Computed values

ordered Hf0.25Ti0.75Se2 (space group C2/m, No. 12), P = 1 GPa by GFN1-xTB (tight binding) (remark: doubtful: it relaxed to a cell whose proportions differ from the given one's by over 8%) => cell volume per atom 20.1 Å³ per atom
NbV2Ge6 (space group C222, No. 21), under biaxial strain of -0.75% in the (010) plane by DFT (PBEsol) => cell volume per atom 14.7 Å³ per atom
InBiSe2 (space group C2/m, No. 12) by PET-MAD-S 1.6 (machine-learned potential) => cell volume per atom 30.7 Å³ per atom
Zn2EuSb2 (space group P-3m1, No. 164) by DFT (PBEsol) => cell volume per atom 25.2 Å³ per atom
chalcopyrite CuBSe2 (space group I-42d), -3% biaxial strain in the (001) plane by DFT (PBEsol) => cell volume per atom 16.2 Å³ per atom
MgSiO3 post-perovskite (space group Cmcm) by rigid-ion Morse (force field) => cell volume per atom 8.7 Å³ per atom [experiment: MgSiO3 (Pbca): volume 10.40 Å³/atom (diffraction)]
Hf6CoGa2 (space group P-62m, No. 189), P = 16 GPa by DFT (PBEsol) => cell volume per atom 16.7 Å³ per atom
Ti4AlC2O (space group P-6m2, No. 187) by DFT (PBEsol) => cell volume per atom 11.6 Å³ per atom
Li4CdN2 (space group C2/m, No. 12), under biaxial strain of -1.2% in the (0001) plane by DFT (PBEsol) => cell volume per atom 10.7 Å³ per atom
ε-TiO, under biaxial strain of -0.75% in the (0001) plane by GFN1-xTB (tight binding) => cell volume per atom 10.0 Å³ per atom [experiment: unstrained TiO (Fm-3m): volume 9.11 Å³/atom (diffraction)]
BaAl2SnO6 (space group P4/mmm) by MS-PBEl => cell volume per atom 10.9 Å³ per atom
PtSeS (space group Pm, No. 6), Pm configuration, 50% heteroatomic pairs by r2SCAN+D3(BJ) => cell volume per atom 20.4 Å³ per atom
ordered YAuSi0.25Ge0.75 (space group Cm, No. 8), under biaxial strain of -2.4% in the (010) plane by MACE-MPA-0 (machine-learned potential) => cell volume per atom 20.4 Å³ per atom
ZrCo2Sb (space group P63/mmc) by HSE06 hybrid DFT => cell volume per atom 15.2 Å³ per atom
FePbTeO6 (space group P312, No. 149) by DFT (PBEsol) => cell volume per atom 13.3 Å³ per atom
SbCr2AlO6 (space group R3, No. 146) by HSEsol => cell volume per atom 10.2 Å³ per atom
Rh4Ni5 (space group I4/mmm, No. 139) by DFT (PBEsol) => cell volume per atom 11.9 Å³ per atom
PdFe2Te4 (space group C2/m) by DFT (PBEsol) => cell volume per atom 20.6 Å³ per atom
ZrVN2 (space group P3m1, No. 156), under biaxial strain of -1% in the (0001) plane by r2SCAN meta-GGA => cell volume per atom 10.3 Å³ per atom
La4Al2O (space group I4/mmm, No. 139) by HISS => cell volume per atom 29.0 Å³ per atom
Rh4AuPb3 (space group P4/mmm) by r2SCAN meta-GGA => cell volume per atom 17.8 Å³ per atom
C4H10N2O4 (space group P212121, No. 19), P = 2 GPa by r2SCAN+D3(BJ) => cell volume per atom 7.3 Å³ per atom [experiment: C4H10N2O4 (P212121) at ambient pressure: volume 8.11 Å³/atom (diffraction)]
NaOsBr6 (space group R-3m, No. 166), P = 1 GPa by DFT (PBEsol) => cell volume per atom 31.3 Å³ per atom
Zr6IrBiSb (space group P-62m, No. 189) by r2SCAN meta-GGA => cell volume per atom 22.3 Å³ per atom